Q: What does r²SCAN give for a $\mathrm{Na_{i}}$ center in Ru1 Si2 (No. 64) (remark: may include the filling of a band)?
A: The binding energy for single-Na insertion is -4.34 eV and the insertion voltage for a single Na atom is -4.34 V.

Q: What does r²SCAN+U give for Cu23 O24 Pd1 (No. 2)?
A: The modulus of elasticity in shear is 29 GPa and the E-modulus is 81 GPa.

Task: estimate the r²SCAN result for Ag1 Cu1 In2 S4 (No. 82).
Answer: net magnetic moment μ 0.00 μ_B/atom

Task: estimate the r²SCAN result for the Al1 C2 Cr3 (10$\bar{1}$0) surface (No. 194).
Answer: r2SCAN E$_{ads}$(H$_{2}$, molecular) -0.26 eV

Task: estimate the RPBE result for the (100) surface of Cu2SeBr (I-42d) (remark: relaxed again to a c axis 9% longer than its try's).
Answer: RPBE ΔE$_{ads}$(*O) 2.03 eV, *CO adsorption energy ΔE from RPBE -0.35 eV and ΔE(*O) − ΔE(*CO) (GGA-RPBE) 2.38 eV

Q: What does GGA-PBEsol give for N1 Ta2 Zr1 (No. 129)?
A: The net magnetic moment μ is 0.00 μ_B/atom.

Q: What does r²SCAN give for C5 Hf4 Zr1 (No. 87)?
A: The net magnetic moment μ is 0.00 μ_B/atom.

Task: estimate the r²SCAN result for Cs1 Nd1 O2 (No. 194).
Answer: cell volume per atom 20.2 Å^3/atom
As measured, it has a volume of 20.03 Å³/atom (diffraction).